Simulation summary

| Formula | Space group | Case | Functional | Remark | Result | measured |
|---|---|---|---|---|---|---|
| In2Ga2P3As | R3m, No. 160 | - | DFT-r2SCAN | - | lattice constant a 4.047 Å; lattice constant c 39.91 Å | - |
| Ti3MoN2 | Imm2 | - | DFT (LDA) | - | lattice constant a 4.110 Å; lattice constant b 4.115 Å; lattice constant c 8.471 Å; density 6.203 g/cm³; mean distance to the nearest neighbour 1.998 Å; shortest distance between two atoms 1.960 Å | - |
| NiCu4 | R-3m | (10-11) surface, 6.5 Å film | DFT-PBEsol | - | work function 4.7 eV | - |
| Zr | - | (11-20)-oriented slab, thickness t ≈ 8 Å | DFT (LDA) | - | calculated band gap 0.0 eV | - |
| ilmenite CdSnO3 | R-3 | (11-20) surface, 5.5 Å film | DFT-PBEsol | - | calculated band gap 1.4 eV | bulk CdSnO3 (ilmenite, R-3): band gap 3.07 eV |
| Ga3Al2As5 | Cm | (010) surface, 8.1 Å film | HSE06@PBE | - | ionization energy 5.5 eV | - |
| Co4HfZrSi3Ge | Amm2, No. 38 | - | WC | - | density of states within about 0.4 eV of the Fermi level 0.607 states/eV per atom; energy of mixing from Co4HfZrSi4 and Co4HfZrGe4 in the Cmmm structure 0.975 meV/atom | - |
| B11 TiAg | - | (110) face, slab thickness = 6.1 Å | DFT-PBEsol | doubtful | density of states within about 0.2 eV of the Fermi level 1.302 states/eV per atom | - |
| Zn2HfSnO6 | R3 | Au substituting for Zn (site 2 of 2), 25% Au | DFT-PBEsol | doubtful | net spin moment of the cell 0.498 μB; largest spin moment on one atom 0.211 μB | - |
| maslovite (PtBiTe) | - | (001) face, slab thickness = 13.5 Å | PET-MAD-S 1.6 (machine-learned potential) | - | surface energy 0.4 J/m2 | - |
| shandite-type Co3In2S2 | - | neutral H in an interstitial position (H_i), 28-atom supercell, elemental reference states | DFT-PBE | doubtful: it includes the strain energy of another functional's geometry | defect formation energy 0.1 eV | - |
| orthorhombic Cu2GeSe3 | - | (100) face, slab thickness = 6.0 Å | DFT-PBEsol | - | density of states within about 0.2 eV of the Fermi level 0.413 states/eV per atom | - |
| MgCd2O3 | P3m1, No. 156 | (11-20) face, slab thickness = 6.9 Å | DFT-PBE | doubtful: it includes the strain energy of another functional's geometry | surface energy 0.8 J/m2 | - |
| In2GaSe3 | Cm, No. 8 | atomically thin sheet, 2-layer stack | PBE+D3(BJ) | - | ionization energy 5.6 eV | - |
| Ta3NbCr8 | P3m1, No. 156 | - | MACE-MPA-0 (machine-learned potential) | - | bulk modulus 216 GPa | - |
| MoSSe | P-3m1, No. 164 | atomically thin sheet, 1-layer slab | HSE06@PBE | - | calculated band gap 2.3 eV | MoSSe (P3m1): band gap 1.96 eV (film, 1 layer, 13 K, scanning tunnelling spectroscopy) |